Simulation summary

Task: estimate the B3PW91 result for copper(I) tetraiodomercurate(II) (Cu2HgI4) (P-42m) (remark: doubtful).
Answer: theoretical width of the largest electronic gap close to EF 1.702 eV
As measured, Cu2HgI4 (I-42m) has a band gap of 1.96 eV (film, optical measurement).